Computed values

- ScGa$_{2}$AlO$_{6}$ (space group P4/mmm), under 3 GPa pressure: PBEsol V/N 11.1 Å³/atom
- zinc-blende ZnS (space group F-43m), -1.5% biaxial strain in the (001) plane: Stillinger-Weber (force field) V/N 19.5 Å³/atom; vs expt.: unstrained ZnS (F-43m): volume = 19.78 Å³/atom (diffraction)
- RuCo$_{2}$NiSi$_{8}$ (space group C2/m), -1% (010) biaxial strain: revPBE V/N 13.7 Å³/atom
- fct CoPt, non-spin-polarized: PBEsol V/N 12.5 Å³/atom; vs expt.: CoPt (P4/mmm): volume = 13.34 Å³/atom (diffraction)
- Ba$_{2}$LaNbO$_{6}$ (space group C2/m), -2.4% (010) biaxial strain: SevenNet-0 (machine-learned potential) V/N 16.2 Å³/atom; vs expt.: unstrained Ba2LaNbO6 (C2/m): volume = 15.61 Å³/atom (300 K, diffraction)
- Ti3Co3GeSi2 (space group P-6): LDA V/N 12.4 Å³/atom
- TiSi (space group Cmmm): PBEsol V/N 14.2 Å³/atom
- BC8 Ge: GFN1-xTB (tight binding) V/N 22.6 Å³/atom; vs expt.: Ge (Fd-3m): volume = 22.64 Å³/atom (298 K, diffraction)
- TaSbO5 (space group Amm2): PBEsol+U V/N 14.1 Å³/atom
- GeInSbS4 (space group I-4m2): MACE-MPA-0 (machine-learned potential) V/N 22.9 Å³/atom
- GeZrO$_{3}$ (space group Amm2): PBEsol V/N 13.9 Å³/atom
- Ni2SiGe (space group Pmc21), -1.5% uniaxial strain along [010]: PBE V/N 12.9 Å³/atom
- berlinite AlPO$_{4}$, under 10 GPa pressure: MACE-MPA-0+D3(BJ) (machine-learned potential) V/N 10.7 Å³/atom; vs expt.: AlPO4 (P3221) at ambient pressure: volume = 12.88 Å³/atom (298 K, diffraction)
- Ag$_{2}$InGaTe$_{4}$ (space group Ama2), -1% (001) biaxial strain: PBE V/N 33.4 Å³/atom
- SnSi$_{3}$O$_{8}$ (space group C2/m), -2% (010) biaxial strain: rigid-ion Morse (force field) V/N 9.0 Å³/atom
- PbSiGe$_{2}$ (space group P$\bar{4}$m2): PBEsol V/N 25.9 Å³/atom
- MgZnGaAl$_{3}$O$_{8}$ (space group R3m), -0.8% (0001) biaxial strain: PET-OMat-S (machine-learned potential) V/N 9.9 Å³/atom
- Cd$_{7}$S$_{5}$Se$_{2}$ (space group R3m): PBE V/N 27.5 Å³/atom
- AlBN$_{2}$ (space group R3m), -1% (0001) biaxial strain: PET-OMat-S (machine-learned potential) V/N 8.2 Å³/atom
- Ga$_{5}$PAs$_{4}$ (space group R3m): PET-MAD-S 1.6 (machine-learned potential) V/N 22.3 Å³/atom
- La4Ni3O10 (space group I4/mmm), +1.5% uniaxial strain along [001]: SevenNet-l3i5 (machine-learned potential) V/N 12.5 Å³/atom; vs expt.: unstrained La4Ni3O10 (Cmce): volume = 12.16 Å³/atom (diffraction)
- Ti3Ni3Ga2B (space group Amm2): PBEsol V/N 12.6 Å³/atom
- L12 Ni$_{3}$Fe: PBE V/N 11.1 Å³/atom; vs expt.: volume = 11.14 Å³/atom (diffraction)
- TiMoCN (space group P3m1), ε_[1$\bar{1}$00] = -1%, uniaxial: PBE V/N 10.2 Å³/atom
- Sb$_{2}$O$_{5}$ (space group P2$_{1}$/c), -1.6% (100) biaxial strain: r2SCAN V/N 11.2 Å³/atom; vs expt.: unstrained Sb2O5 (C2/c): volume = 11.37 Å³/atom (diffraction)
- Fe$_{3}$Co$_{5}$ (space group Pmm2): MEAM (force field) V/N 11.4 Å³/atom
- SnSi5C6 (space group Pm): PBEsol V/N 11.2 Å³/atom
- cubic SrF$_{2}$ (space group Fm$\bar{3}$m), -1.6% (110) biaxial strain: MACE-MPA-0 (machine-learned potential) V/N 16.6 Å³/atom; vs expt.: unstrained SrF2 (Fm-3m): volume = 15.54 Å³/atom (diffraction)
- CdI2-type MgI2 (space group P-3m1), -1.2% biaxial strain in the (0001) plane: vdW-DF2 V/N 35.8 Å³/atom; vs expt.: unstrained MgI2 (P-3m1): volume = 34.18 Å³/atom (150 K, diffraction)
- HfAlTaN$_{3}$ (space group P3m1): LDA V/N 10.0 Å³/atom
- TiPd$_{3}$Si$_{3}$Ge (space group Pm): PBE V/N 15.5 Å³/atom
- 2H-CuScO$_{2}$: PBEsol V/N 12.6 Å³/atom; vs expt.: volume = 12.79 Å³/atom (300 K, diffraction)